{"compound": "C12H10Se2", "space_group": "P21/c", "method": "r²SCAN+D4", "calculated band gap [eV]": 2.2}
{"compound": "Tl2AsBi", "space_group": "I-42d", "method": "r²SCAN+rVV10", "calculated band gap [eV]": 0.0}
{"compound": "YInAl2N4", "space_group": "C2/m", "method": "mBJ", "calculated band gap [eV]": 2.7}
{"compound": "V10NbW", "space_group": "C2/m", "system": "Immm order", "method": "PBEsol", "calculated band gap [eV]": 0.0}
{"compound": "Mn5Pd", "space_group": "P-62m", "method": "HSE06", "calculated band gap [eV]": 0.0}
{"compound": "Cd2Zn2STe3", "space_group": "R3m", "system": "cell parameters taken from Hg2Zn2STe3", "method": "HSE06", "calculated band gap [eV]": 0.9}
{"compound": "WAl4", "space_group": "I4/m", "method": "HSE06", "calculated band gap [eV]": 0.0}
{"compound": "LiH2I", "space_group": "P21/m", "method": "revPBE0", "calculated band gap [eV]": 6.7}
{"compound": "Sc4Sb2PS", "space_group": "P4/mmm", "method": "HSE06", "calculated band gap [eV]": 0.0}
{"compound": "TaPd6Zn", "space_group": "P4/mmm", "system": "pressure: 9 GPa", "method": "PBEsol", "calculated band gap [eV]": 0.0}
{"compound": "Cs2PbTe2", "space_group": "Ibam", "system": "-2.4% biaxial strain in the (001) plane", "method": "HSE06", "calculated band gap [eV]": 2.1}
{"compound": "monoclinic zirconia", "space_group": "P21/c", "method": "HSE06", "calculated band gap [eV]": 5.3, "measured": "band gap 5.5 eV"}
{"compound": "LaAuZn2Si", "space_group": "Imm2", "method": "vdW-DF3-opt1", "calculated band gap [eV]": 0.0}
{"compound": "GeSc2S4", "space_group": "Cmme", "method": "MS2", "remark": "doubtful: the cell's symmetry or starting geometry may have kept it from a lower structure", "calculated band gap [eV]": 0.6}
{"compound": "MgCo2AsP", "space_group": "Fmm2", "system": "Fmm2 configuration", "method": "TM", "calculated band gap [eV]": 0.0}
{"compound": "carbon disulfide", "space_group": "Pa-3", "system": "+1.6% (001) biaxial strain, out-of-plane dimension fixed", "method": "SCAN", "calculated band gap [eV]": 3.8}
{"compound": "Y2Mn2Ga2Si", "space_group": "C2/m", "method": "HSE06", "calculated band gap [eV]": 0.0}
{"compound": "B2 plutonium monotelluride", "method": "HSE06", "calculated band gap [eV]": 0.0}
{"compound": "2H-niobium diselenide", "system": "under uniaxial strain of +3% in the [1-100] direction", "method": "HISS", "calculated band gap [eV]": 0.0, "measured": "unstrained NbSe2 (P63/mmc): band gap 0 eV (a metal, no gap)"}
{"compound": "lead iron tantalate", "space_group": "Pmm2", "method": "PBEsol", "remark": "not the ground state", "calculated band gap [eV]": 0.0}
{"compound": "BaSbAs2", "space_group": "C2/m", "system": "shear strain of +4.5% between the [010] and [100] directions", "method": "PBEsol", "calculated band gap [eV]": 0.0}
{"compound": "Nb2TaV2Al", "space_group": "C2/m", "system": "shear strain of +3% between the [001] and [010] directions", "method": "AM05", "calculated band gap [eV]": 0.0}
{"compound": "CrAu2", "space_group": "I4/mmm", "system": "under uniaxial strain of +2.4% in the [001] direction", "method": "r²SCAN+rVV10", "calculated band gap [eV]": 0.0}
{"compound": "Nb4Al2BC", "space_group": "P312", "system": "cell parameters taken from Nb4Ga2BC", "method": "OFR2", "calculated band gap [eV]": 0.0}
{"compound": "C7H7Cl2CuN7", "space_group": "P-1", "method": "DD-r²SCANH", "calculated band gap [eV]": 4.4}
{"compound": "CaVO2", "space_group": "C2/m", "method": "LDA", "calculated band gap [eV]": 0.0}
{"compound": "C10H8", "space_group": "P21/c", "system": "at 1 GPa", "method": "r²SCAN+D3(BJ)", "calculated band gap [eV]": 3.1, "measured": "C10H8 (P21/c) at ambient pressure: band gap 5.0 eV (lower end of the quoted range of measured gaps)"}
{"compound": "Rh4PtSi2", "space_group": "R-3m", "method": "r²SCAN", "calculated band gap [eV]": 0.0}
{"compound": "Ni2CuAl4", "space_group": "C2/m", "method": "HSE06", "calculated band gap [eV]": 0.0}
{"compound": "CsIn3", "space_group": "I-4m2", "method": "HSE06", "calculated band gap [eV]": 0.2}
{"compound": "Rh4CoSi2", "space_group": "R-3m", "system": "120° spin-spiral state", "method": "HSE12s", "calculated band gap [eV]": 0.0}
{"compound": "CsK5P2", "space_group": "P3m1", "system": "cell parameters taken from RbK5P2", "method": "r²SCAN", "calculated band gap [eV]": 0.5}